HSE12s run on ordered Hg0.6Zn0.4Se0.4Te0.6 (space group Imm2, No. 44) finished: computed smallest valence-to-conduction band gap at the same k-point = 0.420 eV
SCAN run on Be2Si2BiSb3 (space group C2) finished: computed smallest valence-to-conduction band gap at the same k-point = 0.924 eV
M11-L run on CdHgZn2Te4 (space group P-4m2) finished: computed smallest valence-to-conduction band gap at the same k-point = 1.684 eV
HSE run on rhombohedral germanium monotelluride, +1.8% [11-20]/[1-100] shear strain finished: computed smallest valence-to-conduction band gap at the same k-point = 1.100 eV
HSE run on yttrium sulfide fluoride (space group Pnma, No. 62), under biaxial strain of -3% in the (001) plane finished: computed smallest valence-to-conduction band gap at the same k-point = 4.487 eV
r2SCAN+D3(BJ) run on InSbS3 (space group C2/m) finished: computed smallest valence-to-conduction band gap at the same k-point = 1.550 eV
HSE run on CsRbLi4Br6 (space group C2/m, No. 12) finished: computed smallest valence-to-conduction band gap at the same k-point = 5.431 eV, reciprocal of the direction-averaged inverse hole effective mass = 0.941 mₑ
r²SCAN run on MgAl4As4Se (space group R3m, No. 160) finished: computed smallest valence-to-conduction band gap at the same k-point = 2.206 eV
HSE run on LuMoO4Cl (space group P-1, No. 2), under biaxial strain of -1% in the (001) plane finished: computed smallest valence-to-conduction band gap at the same k-point = 4.467 eV
mTASK run on LaPbO2Br (space group I4mm, No. 107), under biaxial strain of +1% in the (001) plane finished: computed smallest valence-to-conduction band gap at the same k-point = 5.009 eV
RS-DDH run on BaMgTiSe4 (space group P4/nbm, No. 125) finished: computed smallest valence-to-conduction band gap at the same k-point = 3.581 eV
r²SCAN run on ordered Si0.5Ge0.125Sn0.375 (space group Pmm2, No. 25), at 2 GPa (remark: doubtful: the gap is so narrow that the bands may be crossed or inverted) finished: computed smallest valence-to-conduction band gap at the same k-point = 0.190 eV
PBEsol+D3 run on HgGa2S2Se2 (space group C2, No. 5), at 2 GPa finished: computed smallest valence-to-conduction band gap at the same k-point = 1.430 eV
SG4 run on Al3PAs2 (space group I-4m2, No. 119), under biaxial strain of -1% in the (001) plane finished: computed smallest valence-to-conduction band gap at the same k-point = 1.622 eV
optPBE-vdW run on Ca2HfS4 (space group I4/mmm, No. 139) finished: computed smallest valence-to-conduction band gap at the same k-point = 0.729 eV
MGGAC run on ordered In0.4Ga0.6As0.2Sb0.8 (space group R3m, No. 160) finished: computed smallest valence-to-conduction band gap at the same k-point = 0.767 eV
PBE0+SOC run on CsCuSe (space group Cmcm, No. 63), uniaxial strain ∥ [100]: +2.4%, transverse dimensions constant finished: computed smallest valence-to-conduction band gap at the same k-point = 3.366 eV, E(ε) − E(0) = 1.292 meV/atom, longitudinal stress in uniaxial tension (+) or compression (−) = 0.450 GPa
r²SCAN run on ScZnAlO4 (space group R3m) finished: computed smallest valence-to-conduction band gap at the same k-point = 3.831 eV
r²SCAN run on GaAl2As2Sb (space group I-4m2, No. 119), +1.5% strain applied along the [100] axis finished: computed smallest valence-to-conduction band gap at the same k-point = 1.296 eV
DSH run on ordered AlP0.2As0.2Sb0.6 (space group Imm2, No. 44) finished: computed smallest valence-to-conduction band gap at the same k-point = 1.749 eV
HSE run on Ga2AlP2As (space group Imm2, No. 44), biaxially strained by +3% in the (010) plane, cell otherwise fixed finished: computed smallest valence-to-conduction band gap at the same k-point = 2.053 eV
HSE run on SnZn3Se2STe (space group Cm, No. 8) finished: computed smallest valence-to-conduction band gap at the same k-point = 2.148 eV
DD-RSH-CAM run on RbBrF2 (space group R-3m) finished: computed smallest valence-to-conduction band gap at the same k-point = 8.089 eV
HISS run on YLuPAsO8 (space group I-4m2, No. 119) finished: computed smallest valence-to-conduction band gap at the same k-point = 7.543 eV
HSE run on Rb2MgGeTe4 (space group I-42m, No. 121), under biaxial strain of -0.8% in the (100) plane finished: computed smallest valence-to-conduction band gap at the same k-point = 1.741 eV
GGA-PBEsol run on Cs2Mg3Zr2S8 (space group P-1, No. 2) finished: computed smallest valence-to-conduction band gap at the same k-point = 1.954 eV
HISS run on Y2In2AlN5 (space group R-3m, No. 166), +1.5% [0001]/[11-20] shear strain finished: computed smallest valence-to-conduction band gap at the same k-point = 3.324 eV
evGW0@r2SCAN run on BeZn2S2Se (space group P3m1, No. 156) finished: computed smallest valence-to-conduction band gap at the same k-point = 3.604 eV
HSE06+D3(BJ) run on HfZrPtSe6 (space group P3m1, No. 156), +2.25% [11-20]/[1-100] shear strain (remark: doubtful: the gap is so narrow that the bands may be crossed or inverted) finished: computed smallest valence-to-conduction band gap at the same k-point = 1.034 eV
HSE06+D3(BJ) run on selenium (space group P3121, No. 152), +2.25% [11-20]/[0001] shear strain finished: computed smallest valence-to-conduction band gap at the same k-point = 1.182 eV [expt.: unstrained Se (P3221): smallest direct gap 1.95 eV (at an unstated temperature)]
GGA-PBEsol run on CsNO3 (space group Pmmn), +2% biaxial strain in the (100) plane finished: computed smallest valence-to-conduction band gap at the same k-point = 3.169 eV
DD-RSH-CAM run on magnesium niobate (space group C2/m, No. 12) finished: computed smallest valence-to-conduction band gap at the same k-point = 6.916 eV [expt.: MgNb2O6 (Pbcn): optical gap 4.2 eV (single crystal, 15 K, optical absorption edge)]